Formula; Space group; Functional; Result; experimental value
wolframite-type NiWO4; -; r2SCAN+U; "theoretical smallest direct gap 3.28 eV; theoretical E_g (with SOC) 3.12 eV"; "band gap = 2.97 eV (wolframite); NiWO4 (P2/c): smallest direct gap = 3.0 eV (nanostructure, UV-Vis-NIR absorbance)"
AgPtF6; P-1, triclinic; r²SCAN; "theoretical smallest direct gap 0.34 eV; theoretical E_g (with SOC) 0.27 eV"; -
BaSnS2; P21/c, monoclinic; r2SCAN+rVV10; "theoretical smallest direct gap 2.16 eV; theoretical E_g (with SOC) 2.00 eV"; band gap = 2.4 eV (monoclinic)
Ba3Sr4(BO3)3F5; P63mc, hexagonal; r²SCAN; theoretical smallest direct gap 5.06 eV; -
Na14Mg2Te9; P-3, trigonal; r2SCAN+rVV10; "theoretical smallest direct gap 2.72 eV; theoretical E_g (with SOC) 2.49 eV"; -
AgMg2GaS4; I-42m, tetragonal; r²SCAN; theoretical smallest direct gap 2.72 eV; -
Cd4TeSe3; R3m; r2SCAN+rVV10; "theoretical smallest direct gap 0.48 eV; theoretical E_g (with SOC) 0.22 eV"; -
GaCl; C2/m; r2SCAN+rVV10; theoretical smallest direct gap 0.82 eV; -
BaMo2(P2O7)2; C2/c, monoclinic; r2SCAN+U; theoretical smallest direct gap 4.24 eV; -
ordered In0.75Ga0.25N; Cm, monoclinic; r²SCAN; theoretical smallest direct gap 0.33 eV; -
sillenite Bi12TiO20; -; r²SCAN; "theoretical smallest direct gap 3.26 eV; theoretical E_g (with SOC) 2.57 eV"; band gap = 3.1 eV (optical absorption edge)
KHg2RuBr8; P-1; r2SCAN+rVV10; "theoretical smallest direct gap 0.57 eV; theoretical E_g (with SOC) 0.47 eV"; -